First-principles data

Task: estimate the vdW-DF-cx result for the (100) surface of Y2VAsO8 (space group I-4m2) (7.1 Å film).
Answer: IP 7.44 eV

Task: estimate the DFT (r2SCAN) result for a neutral vacancy on the Ni sublattice (next to 6 Cu, 2 Ga and 4 Ni) in GaCu₂Ni₃ (space group Cmmm) (36 atoms per supercell).
Answer: DOS within ~0.4 eV of E_F 0.659 states/eV per atom

Q: What does hybrid DFT (HSE06) give for Ni₃ZrHf₂Mg₃ (space group Amm2)?
A: The calculated E_gap is 0.00 eV.

Q: What does SevenNet-0 (machine-learned potential) give for PuPd2 (space group Fd-3m)?
A: The bulk modulus B is 86 GPa.

Task: estimate the DFT-PBEsol result for Ga₂Fe₅Si (space group I4/mmm).
Answer: lattice parameter a 3.933 angstrom and c 11.29 angstrom

Task: estimate the MACE-MPA-0 (machine-learned potential) result for ZnGeSbAs (space group I2₁2₁2₁).
Answer: bulk modulus B 52 GPa

Task: estimate the hybrid DFT (HSE06) result for a (010) film of InRuZr (thickness ≈ 12 Å, indexed as {001} in the underlying tetragonal cell).
Answer: WF 3.97 eV

Q: What does hybrid DFT (HSE06) give for Li4SO3H4 (space group Pm)?
A: The mean atomic volume is 9.6 Å^3/atom.

Q: What does r²SCAN+D3(BJ)+SOC give for a sheet of Bi2Sb2S3Te3 (space group Pm) (1 layer)?
A: The ΔE_f is -0.16 eV atom⁻¹.

Task: estimate the r²SCAN+rVV10 result for the (11-20) surface of Zr2Pd3NiAl2 (space group P3m1) (6.3 Å film).
Answer: DOS within ~0.2 eV of E_F 0.828 states/eV per atom

Task: estimate the DFT (r2SCAN) result for Zn₃Sr₄Si (space group Pmm2).
Answer: lattice parameter a 4.405 angstrom, b 4.675 angstrom and c 11.91 angstrom

Q: What does HSE12s give for the (100) surface of FeCoGa (space group I4mm) (5.7 Å film)?
A: The DOS within ~0.2 eV of E_F is 0.188 states/eV per atom and the maximum spin magnetic moment on a single atom is 3.273 Bohr magnetons.

Task: estimate the DFT-PBEsol result for a Ge substitutional on P (site 4 of 6) in AlB₂P₃ (space group P3m1) (1 of 18 replaced).
Answer: ΔE_sub 1.62 eV

Q: What does DFT (r2SCAN) give for a Sc substitutional on Ag in silver tetracyanoborate (space group P-43m) (1 of 4 replaced)?
A: The calculated width of the largest electronic gap close to E_F is 3.395 eV and the calculated energy separation between the highest filled and lowest empty states is 0.554 eV.

Task: estimate the PET-OMat-S (machine-learned potential) result for Nb₂HfGe (space group Cmcm).
Answer: ΔE_f -0.43 eV atom⁻¹

Task: estimate the HISS result for VZnAgO₄(100) (space group I-4) (10.1 Å slab).
Answer: CBM depth below vacuum 3.94 eV

Task: estimate the hybrid DFT (HSE06) result for a W substitutional on Sc (9-fold site) in SnRu₅Sc₆ (space group C2/m) (1 of 12 replaced).
Answer: DOS within ~0.4 eV of E_F 0.302 states/eV per atom

Experiment gives TeO2 (P41212) a volume of 14.66 Å³/atom (diffraction).
Q: What does hybrid DFT (HSE06) give for tellurium dioxide (space group Fdd2)?
A: The mean atomic volume is 16.4 Å^3/atom.

Task: estimate the hybrid DFT (HSE06) result for rock-salt gallium telluride(001) (space group Fm-3m) (8.7 Å slab).
Answer: DOS within ~0.2 eV of E_F 0.309 states/eV per atom

Task: estimate the DFT-PBEsol result for the (001) surface of Ag4Cu (space group C2/c) (9.2 Å film).
Answer: WF 4.67 eV

Q: What does HSE03+SOC give for the (010) surface of Cs2NaVO4 (space group P21/m) (15.3 Å film)?
A: The CBM depth below vacuum is 1.23 eV.

Task: estimate the PET-MAD-S 1.6 (machine-learned potential) result for Sn₄Nb₂S₆Se₅Cl (space group P3m1) (distant dopant pair) (remark: doubtful: it includes the strain energy of another functional's geometry).
Answer: energy change ΔE on forming the pair from isolated defects 0.640 eV

Task: estimate the hybrid DFT (HSE06) result for neutral interstitial Li in Zn₇Se₅Te₂ (space group R3m) (42-atom cell, chemical potentials of the pure elements) (remark: doubtful: it includes the strain energy of another functional's geometry).
Answer: energy of formation 0.83 eV

Task: estimate the DFT (r2SCAN) result for Al₆BeP₂As₅ (space group C2) (distant dopant pair) (remark: doubtful).
Answer: energy change ΔE on forming the pair from isolated defects -0.171 eV